Ir2Pt (space group P-3m1) by r²SCAN -> average volume per atom 14.6 Å³/atom
Ti2CF2 (space group P-3m1) by r²SCAN -> calculated density 4.22 g/cm^3, cohesive energy 6.16 eV/atom, density of states at the Fermi energy 0.394 per eV per atom
Ti3GeO8 (space group C222) by HSE -> calculated minimum direct energy gap 4.07 eV, calculated band gap with SOC 4.05 eV, calculated density 4.29 g/cm^3, energy above the convex hull of competing phases 27 meV/atom
discandium trisulfide (space group Fddd) by G₀W₀@r2SCAN -> calculated direct–fundamental quasiparticle gap difference (G₀W₀, electron–hole interaction neglected) 0.03 eV
Ca2SnO4 (space group Pbam) by r2SCAN, harmonic -> r2SCAN-calculated lowest optical vibrational frequency at Γ (minus sign for imaginary modes) 107 cm-1, largest vibrational wavenumber at the Brillouin-zone centre (r2SCAN, LO shift omitted) 623 cm-1, lowest cell-doubling phonon frequency (r2SCAN, negative if imaginary) 67 cm-1, largest imaginary phonon frequency (r2SCAN, given as negative, 0 if none) 0 cm-1, highest phonon frequency calculated with r2SCAN 654 cm-1, r²SCAN mean phonon frequency 333 cm-1
MnCu3 (space group Pm-3m), (111) surface plane by r²SCAN -> Ead of F using r²SCAN -0.721 eV
LaVO4 (space group P21/c) by r²SCAN -> bulk elastic modulus 105 GPa [experimental value: bulk modulus = 99 GPa (equation of state)]
Sr5Ga6O14 (space group P21/c), (010) surface plane by r²SCAN -> surface energy γ 1.02 J m-2
Ga2SiS (space group I-42d) by HSE -> calculated band gap 2.10 eV
AgBi4Cu3W8O32 (space group P-1), (013) surface plane by r²SCAN -> surface energy γ 0.47 J m-2
GdPt2Sn (space group P63/mmc), (21-30) surface plane by r²SCAN -> surface energy γ 1.34 J m-2
NiAsO3 (space group P1), (-111) surface by r2SCAN+U (remark: may be polar) -> surface energy γ 0.80 J m-2